Computed values

formula & symmetry & case & functional & remark & calculated E_g [eV] & lab value \\
\hline
Ca2AlVO6 & Fm-3m & - & HSE06 & - & 2.6 & - \\
Cr3Ge & Pm-3n & -3% (001) biaxial strain, out-of-plane dimension fixed & HSE06 & - & 0.0 & unstrained Cr3Ge (A15, Pm-3n): band gap 0 eV (a metal, no gap) \\
LaTiTaO6 & P-31c & +1% biaxial strain in the (0001) plane & DD-PBE0 & - & 5.7 & - \\
Ga5N4P & Imm2 & - & GW (G0W0@r2SCAN) & - & 1.1 & - \\
AgInSeTe & I212121 & - & r2SCAN0 & - & 1.9 & - \\
Ta4Cr3RuN4 & I4mm & - & PBEsol+DMFT & - & 0.0 & - \\
Hf2GaN & P63/mmc & uniaxial [1-100] strain of +0.5% & HISS & - & 0.0 & - \\
TiNiSb & P4/nmm & - & HSE06 & - & 0.0 & - \\
Cu2GaAlOSe3 & P1 & - & PBEsol & doubtful: the gap is so narrow that the bands may be crossed or inverted & 0.1 & - \\
Li2CdPbO4 & I-42m & - & HSE06 & - & 2.0 & - \\
HfTiSe2Te2 & P2/m & uniaxial [010] strain of +2% & r2SCAN+D3(BJ) & - & 0.0 & - \\
BaSeBr & Immm & - & HLE17 & - & 2.2 & - \\
Pb4Se2STe & Cmmm & - & optB88-vdW & - & 0.3 & - \\
W2Zr2S7Se & P3m1 & - & HSE06+D3(BJ) & - & 0.0 & - \\
InAlAsP & Pmmn & - & HSE06 & - & 0.0 & - \\
Cs2HgClBr3 & Immm & -0.5% biaxial strain in the (100) plane & r2SCAN+rVV10+SOC & - & 1.4 & - \\
Ba2CaB2O6 & C2/m & - & LDA & - & 4.1 & - \\
AlBNP & Pmm2 & uniaxial [001] strain of +1.2% & HISS & - & 0.0 & - \\
BaRhSbO6 & P312 & - & optPBE-vdW & - & 0.0 & - \\
TaWRe2P4 & Fmm2 & - & HSE06 & - & 0.0 & - \\
AgBiSnS4 & Imma & - & HISS+SOC & - & 1.0 & - \\
LiLaTe2 & P3m1 & fixed LiYTe2 cell & HSE06 & - & 1.8 & - \\
SrMgPdGe2 & I-4m2 & - & PBEsol & - & 0.0 & - \\
VNi6Bi & P4/mmm & biaxial ε_∥ = -3%, (001) plane & PBEsol & - & 0.0 & - \\
Ta4Pd5Pt & Cmmm & - & r2SCAN+rVV10 & - & 0.0 & - \\
HfPt3S8 & P-3m1 & - & HSE03 & - & 0.8 & - \\
GaAl2N3 & I-4m2 & - & B3LYP & - & 5.1 & GaAl2N3 (alloy, P63mc): band gap 4.87 eV (film, optical transmittance and reflectance) \\
Cu2ZnGeTe4 & I-4 & - & revM06 & doubtful & 2.3 & - \\
Rb2TeBr4 & I4/mmm & - & PBEsol & - & 1.7 & - \\
LuCuSn & P63/mmc & - & PBEsol & - & 0.0 & - \\
marcasite-type iron diselenide & - & - & r²SCAN & - & 0.8 & band gap 1.0 eV (orthorhombic) \\
BaMg2Zn2 & Cmmm & - & HSE12s & - & 0.0 & - \\